monoclinic AlB3N4 (space group Pm, #6) (-2% uniaxial strain along [100]) was studied in GGA-PBEsol, where its theoretical bandgap energy equals 2.6 eV.
trigonal titania (space group P3_221, #154) (+0.8% uniaxial strain along [1-100]) was studied in r²SCAN, where its mean ε_trans equals -0.304 %.
tetragonal Pb2Pd2Yb (space group I4/mmm, #139) was studied in r²SCAN, where its E_f equals -0.5 eV/atom.
Within GGA-PBE, monoclinic NiPd2PtGe4 (space group Pm, #6) (-4.5% biaxial strain in the (001) plane) is found to have a longest Pd–neighbour distance in the first coordination sphere of 3.080 Å and an out-of-plane strain normal to (001) of 5.876 %.
Within GGA-PBE, monoclinic Pb3Sn2Si3 (space group Pm, #6) is found to have a distance from lead to the closest atom in its first coordination shell of 2.730 Å and a longest Pb–neighbour distance in the first coordination sphere of 3.164 Å.
Within GGA-PBEsol, Hf4ZrN5 (space group I4/m) is found to have a DOS near EF (about ±0.2 eV) of 0.303 states/eV per atom.
orthorhombic AsTaF8 (space group Cmmm, #65) (at 1.5 GPa) was studied in PBE0@PBE, where its theoretical min. direct gap equals 5.160 eV.
orthorhombic Cu3Mn (space group Cmmm, #65) was studied in GGA-PBE (remark: not the ground state), where its magnetic moment equals 0.9 μB per atom.
Within r²SCAN, Sn2Ge3Si3 (space group Cm) (remark: doubtful: it includes the strain energy of another functional's geometry) is found to have an E_f of 0.1 eV/atom.
trigonal Cd2SrSb2 (space group P-3m1, #164) was studied in GGA-PBE, where its E_f equals -0.5 eV/atom.
Within GGA-PBE, rhombohedral GaBi2ScO6 (space group R3, #146) (on the lattice of ScBi2AlO6) is found to have an average electron effective mass of 0.64 m_e.
CSi7 (space group P-4m2) was studied in GGA-PBE, where its mean atomic volume equals 18 Å³/atom.
tetragonal AlIn2P2Sb (space group I-4m2, #119) (+1.5% biaxial strain in the (001) plane) was studied in GGA-PBE (remark: without LO-TO splitting), where its highest optical phonon frequency at Γ equals 352 1/cm.
orthorhombic ferric vanadate (space group Cmcm, #63) was studied in PET-OMat-S (machine-learned potential) (remark: not the ground state), where its mean atomic volume equals 12 Å³/atom. Experiment gives it a volume of 11.86 Å³/atom (diffraction).
hexagonal Zr5HfN6 (space group P-6m2, #187) (+2.4% biaxial strain in the (11-20) plane) was studied in GGA-PBE, where its mean atomic volume equals 12 Å³/atom.
Within GGA-PBEsol, ilmenite-type LN (+2.4% biaxial strain in the (0001) plane, other dimensions held) is found to have a strain-induced change in total energy of 12.36 meV/atom and a ⟨σ∥⟩ (tension positive) of 7.126 GPa.